Computed values

Calculations on Hf<sub>2</sub>Nb<sub>9</sub>Pd<sub>2</sub>Se<sub>2</sub> (I4/mmm) with a learned potential, on a structure that the potential relaxed and DFT didn't yield a volume by a learned potential, on a structure that it relaxed and DFT didn't of 18.33 Å³ per atom, a formation energy by a learned potential, on a structure that it relaxed and DFT didn't of -0.381 eV per atom and an energy above rivals by a learned potential, on a structure that it relaxed and DFT didn't of 123 meV per atom. With a learned potential, on a structure that the potential relaxed and DFT didn't, we obtain for Ti4GaC3O2 (P-3m1) a volume by a learned potential, on a structure that it relaxed and DFT didn't of 11.17 Å³ per atom, a formation energy by a learned potential, on a structure that it relaxed and DFT didn't of -1.436 eV per atom and an energy above rivals by a learned potential, on a structure that it relaxed and DFT didn't of 123 meV per atom. In the lab, Pt3Sn (Pm-3m) shows a volume of 16.00 Å³/atom (diffraction) and a formation enthalpy of -200 kJ/mol (give or take 0.022, at 298 K, by direct calorimetry). With a learned potential, on a structure that the potential relaxed and DFT didn't, we obtain for Pt<sub>3</sub>Sn (P6<sub>3</sub>/mmc) a volume by a learned potential, on a structure that it relaxed and DFT didn't of 15.91 Å³ per atom, a formation energy by a learned potential, on a structure that it relaxed and DFT didn't of -0.367 eV per atom and an energy above rivals by a learned potential, on a structure that it relaxed and DFT didn't of 48 meV per atom. Calculations on Rb<sub>2</sub>MgBr<sub>2</sub>Cl<sub>2</sub> (I4/mmm) with a learned potential, on a structure that the potential relaxed and DFT didn't yield a volume by a learned potential, on a structure that it relaxed and DFT didn't of 31.46 Å³ per atom, a formation energy by a learned potential, on a structure that it relaxed and DFT didn't of -2.059 eV per atom and an energy above rivals by a learned potential, on a structure that it relaxed and DFT didn't of 68 meV per atom. Calculations on ScHfNbAl<sub>3</sub> (R3m) with a learned potential, on a structure that the potential relaxed and DFT didn't yield a volume by a learned potential, on a structure that it relaxed and DFT didn't of 18.47 Å³ per atom, a formation energy by a learned potential, on a structure that it relaxed and DFT didn't of -0.417 eV per atom and an energy above rivals by a learned potential, on a structure that it relaxed and DFT didn't of 33 meV per atom. Calculations on Na2NbVO6 (R3) with a learned potential, on a structure that the potential relaxed and DFT didn't yield a volume by a learned potential, on a structure that it relaxed and DFT didn't of 11.94 Å³ per atom, a formation energy by a learned potential, on a structure that it relaxed and DFT didn't of -2.522 eV per atom and an energy above rivals by a learned potential, on a structure that it relaxed and DFT didn't of 45 meV per atom. With a learned potential, on a structure that the potential relaxed and DFT didn't, we obtain for Ni3GeSb (Pnma) a volume by a learned potential, on a structure that it relaxed and DFT didn't of 13.73 Å³ per atom, a formation energy by a learned potential, on a structure that it relaxed and DFT didn't of -0.321 eV per atom and an energy above rivals by a learned potential, on a structure that it relaxed and DFT didn't of 28 meV per atom. Calculations on Ru3PbSi2 (I4/mmm) with a learned potential, on a structure that the potential relaxed and DFT didn't yield a volume by a learned potential, on a structure that it relaxed and DFT didn't of 15.20 Å³ per atom, a formation energy by a learned potential, on a structure that it relaxed and DFT didn't of -0.209 eV per atom and an energy above rivals by a learned potential, on a structure that it relaxed and DFT didn't of 228 meV per atom. Calculations on VW4C5 (P63/mmc) with a learned potential, on a structure that the potential relaxed and DFT didn't yield a volume by a learned potential, on a structure that it relaxed and DFT didn't of 10.00 Å³ per atom, a formation energy by a learned potential, on a structure that it relaxed and DFT didn't of -0.215 eV per atom and an energy above rivals by a learned potential, on a structure that it relaxed and DFT didn't of 43 meV per atom. With a learned potential, on a structure that the potential relaxed and DFT didn't, we obtain for Ni<sub>3</sub>Te (Pm-3m) a volume by a learned potential, on a structure that it relaxed and DFT didn't of 12.87 Å³ per atom, a formation energy by a learned potential, on a structure that it relaxed and DFT didn't of -0.027 eV per atom and an energy above rivals by a learned potential, on a structure that it relaxed and DFT didn't of 124 meV per atom. With a learned potential, on a structure that the potential relaxed and DFT didn't, we obtain for V2Cd2C (P-3m1) a volume by a learned potential, on a structure that it relaxed and DFT didn't of 14.43 Å³ per atom, a formation energy by a learned potential, on a structure that it relaxed and DFT didn't of -0.289 eV per atom and an energy above rivals by a learned potential, on a structure that it relaxed and DFT didn't of 9 meV per atom. With a learned potential, on a structure that the potential relaxed and DFT didn't, we obtain for SrIr<sub>2</sub>Ge (I4/mcm) a volume by a learned potential, on a structure that it relaxed and DFT didn't of 23.89 Å³ per atom, a formation energy by a learned potential, on a structure that it relaxed and DFT didn't of -0.040 eV per atom and an energy above rivals by a learned potential, on a structure that it relaxed and DFT didn't of 462 meV per atom. Calculations on Ti<sub>2</sub>InN (P-3m1) with a learned potential, on a structure that the potential relaxed and DFT didn't yield a volume by a learned potential, on a structure that it relaxed and DFT didn't of 14.51 Å³ per atom, a formation energy by a learned potential, on a structure that it relaxed and DFT didn't of -0.981 eV per atom and an energy above rivals by a learned potential, on a structure that it relaxed and DFT didn't of 152 meV per atom. Calculations on Ca10NdPd10F63 (P3) with a learned potential, on a structure that the potential relaxed and DFT didn't yield a volume by a learned potential, on a structure that it relaxed and DFT didn't of 14.03 Å³ per atom, a formation energy by a learned potential, on a structure that it relaxed and DFT didn't of -2.470 eV per atom and an energy above rivals by a learned potential, on a structure that it relaxed and DFT didn't of 20 meV per atom. With a learned potential, on a structure that the potential relaxed and DFT didn't, we obtain for BaZr<sub>2</sub>RuS (P4/nmm) a volume by a learned potential, on a structure that it relaxed and DFT didn't of 24.53 Å³ per atom, a formation energy by a learned potential, on a structure that it relaxed and DFT didn't of -0.838 eV per atom and an energy above rivals by a learned potential, on a structure that it relaxed and DFT didn't of 428 meV per atom. With a learned potential, on a structure that the potential relaxed and DFT didn't, we obtain for V<sub>2</sub>CAs<sub>2</sub> (P6<sub>3</sub>/mmc) a volume by a learned potential, on a structure that it relaxed and DFT didn't of 13.48 Å³ per atom, a formation energy by a learned potential, on a structure that it relaxed and DFT didn't of -0.311 eV per atom and an energy above rivals by a learned potential, on a structure that it relaxed and DFT didn't of 187 meV per atom. With a learned potential, on a structure that the potential relaxed and DFT didn't, we obtain for Li<sub>6</sub>Ru<sub>7</sub>Ir<sub>2</sub> (P-3c1) a volume by a learned potential, on a structure that it relaxed and DFT didn't of 14.26 Å³ per atom, a formation energy by a learned potential, on a structure that it relaxed and DFT didn't of 0.083 eV per atom and an energy above rivals by a learned potential, on a structure that it relaxed and DFT didn't of 138 meV per atom. With a learned potential, on a structure that the potential relaxed and DFT didn't, we obtain for Li<sub>4</sub>Mn<sub>3</sub>WO<sub>8</sub> (P4<sub>3</sub>32) a volume by a learned potential, on a structure that it relaxed and DFT didn't of 9.91 Å³ per atom, a formation energy by a learned potential, on a structure that it relaxed and DFT didn't of -2.203 eV per atom and an energy above rivals by a learned potential, on a structure that it relaxed and DFT didn't of 71 meV per atom. With a learned potential, on a structure that the potential relaxed and DFT didn't, we obtain for LuScAl (P4mm) a volume by a learned potential, on a structure that it relaxed and DFT didn't of 22.52 Å³ per atom, a formation energy by a learned potential, on a structure that it relaxed and DFT didn't of -0.298 eV per atom and an energy above rivals by a learned potential, on a structure that it relaxed and DFT didn't of 45 meV per atom. With a learned potential, on a structure that the potential relaxed and DFT didn't, we obtain for CaTi<sub>8</sub>O<sub>6</sub> (P2/m) a volume by a learned potential, on a structure that it relaxed and DFT didn't of 12.79 Å³ per atom, a formation energy by a learned potential, on a structure that it relaxed and DFT didn't of -2.283 eV per atom and an energy above rivals by a learned potential, on a structure that it relaxed and DFT didn't of 66 meV per atom. Calculations on Sc<sub>3</sub>Ge<sub>2</sub>Te (Pmmn) with a learned potential, on a structure that the potential relaxed and DFT didn't yield a volume by a learned potential, on a structure that it relaxed and DFT didn't of 20.72 Å³ per atom, a formation energy by a learned potential, on a structure that it relaxed and DFT didn't of -1.001 eV per atom and an energy above rivals by a learned potential, on a structure that it relaxed and DFT didn't of 47 meV per atom. Calculations on Zr<sub>3</sub>Ge<sub>2</sub>Nb<sub>6</sub>S<sub>6</sub> (P-62m) with a learned potential, on a structure that the potential relaxed and DFT didn't yield a volume by a learned potential, on a structure that it relaxed and DFT didn't of 18.81 Å³ per atom, a formation energy by a learned potential, on a structure that it relaxed and DFT didn't of -1.068 eV per atom and an energy above rivals by a learned potential, on a structure that it relaxed and DFT didn't of 174 meV per atom. With a learned potential, on a structure that the potential relaxed and DFT didn't, we obtain for HfZr<sub>2</sub>Sn (P4<sub>2</sub>/n) a volume by a learned potential, on a structure that it relaxed and DFT didn't of 22.76 Å³ per atom, a formation energy by a learned potential, on a structure that it relaxed and DFT didn't of -0.358 eV per atom and an energy above rivals by a learned potential, on a structure that it relaxed and DFT didn't of 94 meV per atom. With a learned potential, on a structure that the potential relaxed and DFT didn't, we obtain for PbHf<sub>24</sub>Si<sub>7</sub>O<sub>64</sub> (C222) a volume by a learned potential, on a structure that it relaxed and DFT didn't of 10.58 Å³ per atom, a formation energy by a learned potential, on a structure that it relaxed and DFT didn't of -3.618 eV per atom and an energy above rivals by a learned potential, on a structure that it relaxed and DFT didn't of 58 meV per atom. Calculations on K<sub>4</sub>RuSb<sub>3</sub>F<sub>24</sub> (P-1) with a learned potential, on a structure that the potential relaxed and DFT didn't yield a volume by a learned potential, on a structure that it relaxed and DFT didn't of 15.87 Å³ per atom, a formation energy by a learned potential, on a structure that it relaxed and DFT didn't of -2.582 eV per atom and an energy above rivals by a learned potential, on a structure that it relaxed and DFT didn't of 4 meV per atom. With a learned potential, on a structure that the potential relaxed and DFT didn't, we obtain for MgCoSi (Pnma) a volume by a learned potential, on a structure that it relaxed and DFT didn't of 13.90 Å³ per atom, a formation energy by a learned potential, on a structure that it relaxed and DFT didn't of -0.361 eV per atom and an energy above rivals by a learned potential, on a structure that it relaxed and DFT didn't of 11 meV per atom. Calculations on Zn<sub>6</sub>Ta<sub>4</sub>AsPO<sub>21</sub> (P1) with a learned potential, on a structure that the potential relaxed and DFT didn't yield a volume by a learned potential, on a structure that it relaxed and DFT didn't of 12.49 Å³ per atom, a formation energy by a learned potential, on a structure that it relaxed and DFT didn't of -2.363 eV per atom and an energy above rivals by a learned potential, on a structure that it relaxed and DFT didn't of 82 meV per atom. With a learned potential, on a structure that the potential relaxed and DFT didn't, we obtain for Co<sub>8</sub>Ge<sub>7</sub>B (Pm) a volume by a learned potential, on a structure that it relaxed and DFT didn't of 12.55 Å³ per atom, a formation energy by a learned potential, on a structure that it relaxed and DFT didn't of -0.137 eV per atom and an energy above rivals by a learned potential, on a structure that it relaxed and DFT didn't of 105 meV per atom. With a learned potential, on a structure that the potential relaxed and DFT didn't, we obtain for YZrAl (I4/mmm) a volume by a learned potential, on a structure that it relaxed and DFT didn't of 24.44 Å³ per atom, a formation energy by a learned potential, on a structure that it relaxed and DFT didn't of -0.311 eV per atom and an energy above rivals by a learned potential, on a structure that it relaxed and DFT didn't of 57 meV per atom. With a learned potential, on a structure that the potential relaxed and DFT didn't, we obtain for K<sub>5</sub>Ba<sub>3</sub>Bi<sub>4</sub>Hf<sub>4</sub>O<sub>24</sub> (P-43m) a volume by a learned potential, on a structure that it relaxed and DFT didn't of 14.18 Å³ per atom, a formation energy by a learned potential, on a structure that it relaxed and DFT didn't of -2.384 eV per atom and an energy above rivals by a learned potential, on a structure that it relaxed and DFT didn't of 21 meV per atom. With a learned potential, on a structure that the potential relaxed and DFT didn't, we obtain for Ba2Al3Si3 (P63/mcm) a volume by a learned potential, on a structure that it relaxed and DFT didn't of 29.86 Å³ per atom, a formation energy by a learned potential, on a structure that it relaxed and DFT didn't of -0.178 eV per atom and an energy above rivals by a learned potential, on a structure that it relaxed and DFT didn't of 228 meV per atom. Calculations on Cu<sub>4</sub>TeSe<sub>5</sub> (Pmmn) with a learned potential, on a structure that the potential relaxed and DFT didn't yield a volume by a learned potential, on a structure that it relaxed and DFT didn't of 20.41 Å³ per atom, a formation energy by a learned potential, on a structure that it relaxed and DFT didn't of -0.059 eV per atom and an energy above rivals by a learned potential, on a structure that it relaxed and DFT didn't of 105 meV per atom.